Formula & Space group & Case & experiment & Functional & Average volume per atom [Å³ per atom] \\
\hline
triclinic C$_{6}$H$_{4}$ClN$_{3}$ & P-1 & under an applied pressure of 1 GPa & C6H4ClN3 (P-1) at ambient pressure: volume = 10.63 Å³/atom (100 K, diffraction) & rVV10 & 10 \\